Simulation summary

- carbon disulfide (CS2) (No. 136), at 2 GPa: rVV10 average volume per atom 22 Å3/atom
- CoNiW2P4 (P-3m1), at 3 GPa: PBEsol average volume per atom 13 Å3/atom
- Ta2WS4Se2 (No. 156): HSE06+D3(BJ) average volume per atom 19 Å3/atom
- LuNiGa5 (P4/mmm): HSE06 average volume per atom 17 Å3/atom
- Cu2ScAlSe4 (copper scandium aluminum selenide) (No. 39): PBEsol average volume per atom 22 Å3/atom
- SrAuSn2 intermetallic (No. 63), [100] axis strained uniaxially by +2%: PBEsol average volume per atom 27 Å3/atom
- Nb6FeSb2 (P-62m): r2SCAN-L average volume per atom 18 Å3/atom
- PuB12 (Fm-3m): MACE-MPA-0 (machine-learned potential) average volume per atom 8 Å3/atom
- Nb2PtAl3 intermetallic (No. 166): HSE06 average volume per atom 16 Å3/atom
- IBr3 (No. 2), at 2 GPa: HSE06+D3 average volume per atom 32 Å3/atom
- LaPtSbO6 (No. 163): PBEsol average volume per atom 14 Å3/atom
- Hf4MnCu intermetallic (No. 123): PET-OMat-S (machine-learned potential) average volume per atom 18 Å3/atom
- ordered Sr2InAu3Sn1.5Ge2.5 (No. 42): HISS average volume per atom 23 Å3/atom
- Ag5Au3 (P2/m): HSE03 average volume per atom 18 Å3/atom
- La4Ni3PtO10 (lanthanum nickel platinum oxide) (No. 2): PBEsol (remark: doubtful) average volume per atom 13 Å3/atom
- SmAg2Ge2 (samarium silver germanide) (No. 139), biaxially strained by +2% in the (001) plane: PBEsol average volume per atom 20 Å3/atom
- TiMnTe4 (titanium manganese telluride) (No. 12), biaxially strained by -0.8% in the (100) plane: r2SCAN+rVV10 average volume per atom 27 Å3/atom
- cupric oxide (CuO) (No. 131): optB86b-vdW average volume per atom 11 Å3/atom [expt.: CuO (C2/c): volume = 10.13 Å³/atom (diffraction)]
- Zn4O3S (No. 121): CAM-B3LYP average volume per atom 14 Å3/atom
- Cu3PTe4 (No. 121): PET-MAD-S 1.6 (machine-learned potential) average volume per atom 26 Å3/atom
- A15 V3Pt (No. 223), biaxially strained by +2% in the (001) plane: MEAM (force field) average volume per atom 14 Å3/atom [expt.: unstrained V3Pt (Pm-3n): volume = 13.89 Å³/atom (diffraction)]
- Ca2Lu2O5 (calcium lutetium oxide) (No. 123): MACE-MPA-0 (machine-learned potential) average volume per atom 15 Å3/atom
- MgCd3Zn2Se6 (magnesium cadmium zinc selenide) (No. 156): PET-OMAD-S+D3(BJ) (machine-learned potential) average volume per atom 25 Å3/atom
- Ni3PdPt4Pb4 intermetallic (No. 107): r2SCAN average volume per atom 18 Å3/atom